Simulation summary

DFT-LDA run on GaAlN2 [P3m1] finished: one-third of the trace of the high-frequency dielectric tensor = 5.188, mean long-wavelength refractive index = 2.278, n_e − n_o = 0.037 [experiment: Al0.5Ga0.5N (alloy, P63mc): electronic permittivity 4.4 (film, in the basal plane, infrared ellipsometry)]
r²SCAN+D3(BJ)-ATM run on C [Fd-3m] finished: one-third of the trace of the high-frequency dielectric tensor = 5.772, mean long-wavelength refractive index = 2.402, n_e − n_o = 0.000 [experiment: electronic permittivity 5.5 (diamond, 300 K), refractive index 2.4 (diamond, 293 K); C (graphite, P63/mmc): size of the birefringence 0.5 (single crystal)]
DFT (PBE) run on Zn2CdMgO4 [Amm2], +1.5% [010] uniaxial strain (remark: doubtful) finished: one-third of the trace of the high-frequency dielectric tensor = 5.027, mean long-wavelength refractive index = 2.242
DFT (PBEsol) run on Li9P2N [R-3m], under biaxial strain of +3% in the (10-10) plane, other dimensions fixed (remark: doubtful) finished: one-third of the trace of the high-frequency dielectric tensor = 5.727, mean long-wavelength refractive index = 2.393
DFT (PBEsol) run on AlInP2 [P3m1], under biaxial strain of +2% in the (11-20) plane, other dimensions fixed (remark: doubtful) finished: one-third of the trace of the high-frequency dielectric tensor = 9.598, mean long-wavelength refractive index = 3.098 [experiment: AlInP2 (alloy, F-43m): refractive index 2.9251 (film, at 1735.21 nm, spectroscopic ellipsometry at 1.735 µm)]
DFT (PBEsol) run on InAlN2 [Cm], (001)-plane biaxial strain: +1.5% (remark: doubtful) finished: one-third of the trace of the high-frequency dielectric tensor = 6.271, mean long-wavelength refractive index = 2.504
DFT (PBEsol) run on trigonal kalsilite (AlKSiO4), under biaxial strain of -3% in the (0001) plane, other dimensions fixed finished: one-third of the trace of the high-frequency dielectric tensor = 2.538, mean long-wavelength refractive index = 1.593, n_e − n_o = 0.003 [experiment: unstrained AlKSiO4 (kaliophilite): refractive index 1.532 (at 589 nm); unstrained AlKSiO4 (kalsilite, P63): size of the birefringence 0.005 (at 589 nm)]
DFT (PBEsol) run on wurtzite AlSb [P63mc], (0001)-plane biaxial strain: -1.5% (remark: doubtful) finished: one-third of the trace of the high-frequency dielectric tensor = 11.61, mean long-wavelength refractive index = 3.408 [experiment: unstrained AlSb (F-43m): electronic permittivity 10.24 (300 K); unstrained AlSb (cubic, F-43m): refractive index 3.2 (at 5000 nm)]
DFT (PBE) run on GaAgAsCl [I212121] (remark: doubtful) finished: one-third of the trace of the high-frequency dielectric tensor = 8.829, mean long-wavelength refractive index = 2.971
DFT (PBEsol) run on TiO2 [Pnma] finished: one-third of the trace of the high-frequency dielectric tensor = 4.350, mean long-wavelength refractive index = 2.086, minimum optical phonon frequency ω_min at the Γ point (imaginary modes negative) = 20.77 1/cm [experiment: TiO2 (phase not stated): refractive index 2.7 (at 632 nm, 298 K); TiO2 (rutile, P42/mnm): electronic permittivity 7.3 (square of refractive index)]
DFT (PBEsol) run on KI [Pm-3m] finished: one-third of the trace of the high-frequency dielectric tensor = 3.393 [experiment: KI (NaCl structure, Fm-3m): electronic permittivity 2.69 (square of refractive index)]
PBE+D3(BJ) run on orthorhombic Sb2S3, in the Sb2Se3 lattice (remark: doubtful) finished: one-third of the trace of the high-frequency dielectric tensor = 11.74, mean long-wavelength refractive index = 3.427 [experiment: unstrained Sb2S3 (orthorhombic, Pnma): electronic permittivity 7.2 (in the basal plane); unstrained Sb2S3 (stibnite, Pnma): refractive index 4.49 (at 589.3 nm, lower of two directional values)]
DFT (PBEsol) run on tetragonal MoZnSr2O6 finished: one-third of the trace of the high-frequency dielectric tensor = 5.344, mean long-wavelength refractive index = 2.312, n_e − n_o = 0.000
DFT (PBE) run on H4AsF [P63mc] finished: one-third of the trace of the high-frequency dielectric tensor = 1.617, mean long-wavelength refractive index = 1.271, n_e − n_o = 0.085
DFT (PBE) run on B2 RbI, in the KI lattice finished: one-third of the trace of the high-frequency dielectric tensor = 3.353 [experiment: unstrained RbI (Fm-3m): electronic permittivity 2.61 (low temperature)]
DFT (PBEsol) run on NaCl-type LiBr, shear strain of +3.6% between the [001] and [110] directions finished: one-third of the trace of the high-frequency dielectric tensor = 3.544, mean long-wavelength refractive index = 1.883, minimum optical phonon frequency ω_min at the Γ point (imaginary modes negative) = 226.7 1/cm [experiment: unstrained LiBr (Fm-3m): electronic permittivity 3.17; unstrained LiBr (NaCl type, Fm-3m): refractive index 1.784 (at 589 nm, 291 K)]
DFT (PBE) run on cubic BN finished: one-third of the trace of the high-frequency dielectric tensor = 4.606 [experiment: electronic permittivity 4.5 (zincblende)]
DFT (PBE) run on PdK2Cl6 [Fm-3m] (remark: doubtful) finished: one-third of the trace of the high-frequency dielectric tensor = 3.577, mean long-wavelength refractive index = 1.891
DFT (PBE) run on CuAu-ordered GaAlAs2 [P-4m2] (remark: doubtful) finished: one-third of the trace of the high-frequency dielectric tensor = 12.10, mean long-wavelength refractive index = 3.479
DFT (PBE) run on Cd2MgSe3 [P3m1] (remark: doubtful) finished: one-third of the trace of the high-frequency dielectric tensor = 6.635, mean long-wavelength refractive index = 2.576
DFT (PBE) run on ZnO [P42/mnm] (remark: doubtful) finished: one-third of the trace of the high-frequency dielectric tensor = 5.458 [experiment: ZnO (wurtzite, P63mc): electronic permittivity 3.72 (low temperature)]
DFT (PBEsol) run on BeS2 [Cccm], (001)-plane biaxial strain: +1.5% (remark: doubtful) finished: one-third of the trace of the high-frequency dielectric tensor = 7.587, mean long-wavelength refractive index = 2.754
PBE+D3(BJ) run on Ti2CO2 [I-4m2] (remark: doubtful) finished: one-third of the trace of the high-frequency dielectric tensor = 8.489, mean long-wavelength refractive index = 2.913
DFT (PBE) run on cubic TaKO3 finished: one-third of the trace of the high-frequency dielectric tensor = 5.499, mean long-wavelength refractive index = 2.345, n_e − n_o = 0.000 [experiment: electronic permittivity 4.3 (single crystal, infrared reflectivity), refractive index 2.24 (cubic, single crystal, at 623 nm)]
DFT (PBEsol) run on CsKZnSe2 [P-4m2] (remark: doubtful) finished: one-third of the trace of the high-frequency dielectric tensor = 5.949, mean long-wavelength refractive index = 2.439
DFT (PBEsol) run on cubic perovskite ZrCaO3 finished: one-third of the trace of the high-frequency dielectric tensor = 4.698, mean long-wavelength refractive index = 2.167, n_e − n_o = 0.000 [experiment: ZrCaO3 (orthorhombic perovskite, Pnma): refractive index 2.06 (at 589 nm, greatest principal value)]
DFT (PBE) run on cubic Na3SbSe4 [I-43m], +1.2% biaxial strain in the (001) plane (remark: doubtful) finished: one-third of the trace of the high-frequency dielectric tensor = 5.954, mean long-wavelength refractive index = 2.440
DFT (PBEsol) run on BSb [P63mc] (remark: doubtful) finished: one-third of the trace of the high-frequency dielectric tensor = 11.06, mean long-wavelength refractive index = 3.326
DFT (PBEsol) run on LiInS2 [P3m1] (remark: doubtful) finished: one-third of the trace of the high-frequency dielectric tensor = 5.462, mean long-wavelength refractive index = 2.337 [experiment: LiInS2 (Pna21): refractive index 2.4126 (single crystal, at 425 nm, middle principal value, as-grown)]
DFT (PBEsol) run on CsKCdSe2 [P-4m2] (remark: doubtful) finished: one-third of the trace of the high-frequency dielectric tensor = 5.534, mean long-wavelength refractive index = 2.353
DFT (PBE) run on rock salt KBr [Fm-3m] finished: one-third of the trace of the high-frequency dielectric tensor = 2.496, mean long-wavelength refractive index = 1.580, n_e − n_o = 0.000 [experiment: electronic permittivity 2.33 (NaCl structure, square of refractive index), refractive index 1.559 (NaCl type, at 589 nm, 291 K)]
DFT (PBE) run on cubic CsI finished: one-third of the trace of the high-frequency dielectric tensor = 3.195, mean long-wavelength refractive index = 1.787, n_e − n_o = 0.000 [experiment: electronic permittivity 3.02, refractive index 1.788 (undoped)]